DFT (PBE) predicts that Eu4HgSnS6 [P-3m1, no. 164] has a mass density of 6.116 g/cc, an average nearest-neighbor distance ⟨d_NN⟩ of 2.905 angstrom, a cell length a of 4.183 angstrom, a lattice parameter c of 20.06 angstrom and a mean distance d_avg of the 6 nearest atoms from the Eu site of 2.925 angstrom.

DFT (PBEsol) gives beta-Co a mass density of 9.319 g/cc, an average nearest-neighbor distance ⟨d_NN⟩ of 2.458 angstrom, a cell length a of 3.476 angstrom and a mean distance d_avg of the 12 nearest atoms from the Co site of 2.458 angstrom. As measured, it has a density of 8.7 g/cm³ (β, fcc (A1), 291 K) and a = 3.54 Å (γ, fcc, high-temperature phase).

DFT (PBEsol) predicts that ordered SrHf0.5Zr0.5O3 [I4/m, no. 87] has a mass density of 6.609 g/cc, an average nearest-neighbor distance ⟨d_NN⟩ of 2.173 angstrom, a cell length a of 5.726 angstrom, a lattice parameter c of 8.291 angstrom and a mean distance d_avg of the 6 nearest atoms from the Zr site of 2.086 angstrom.

r2SCAN meta-GGA gives Hf5O4N [R-3m, no. 166] a mass density of 13.73 g/cc, an average nearest-neighbor distance ⟨d_NN⟩ of 2.268 angstrom, a cell length a of 3.015 angstrom, a lattice parameter c of 44.72 angstrom and a mean distance d_avg of the 6 nearest atoms from the O site of 2.325 angstrom.

rev-vdW-DF2 gives ZnCuO2 [P4mm, no. 99] a mass density of 5.287 g/cc, an average nearest-neighbor distance ⟨d_NN⟩ of 1.975 angstrom, a cell length a of 3.900 angstrom, a lattice parameter c of 9.968 angstrom and a mean distance d_avg of the 4 nearest atoms from the Cu site of 1.965 angstrom.

DFT (PBE) gives FeSi-type OsSi [P213] a mass density of 13.17 g/cc, an average nearest-neighbor distance ⟨d_NN⟩ of 2.387 angstrom, a cell length a of 4.793 angstrom and a mean distance d_avg of the 13 nearest atoms from the Os site of 2.744 angstrom. In experiments on it, the density is 13.71 g/cm³ (FeSi type) and a = 4.731 Å (powder diffraction).

DFT (PBE) gives TiWCo4 [F-43m, no. 216] ([110] axis strained uniaxially by -3%) a mass density of 10.84 g/cc, an average nearest-neighbor distance ⟨d_NN⟩ of 2.429 angstrom, a d_min(Ti–first shell) of 2.687 angstrom, a distance from Ti to its farthest first-shell neighbor of 2.873 angstrom and a mean transverse normal strain of 0.932 %.

r2SCAN meta-GGA predicts that SnIn2ZrO6 [R32, no. 155] has a mass density of 6.615 g/cc, an average nearest-neighbor distance ⟨d_NN⟩ of 2.085 angstrom, a cell length a of 5.770 angstrom, a lattice parameter c of 13.99 angstrom and a mean distance d_avg of the 3 nearest atoms from the Sn site of 2.293 angstrom.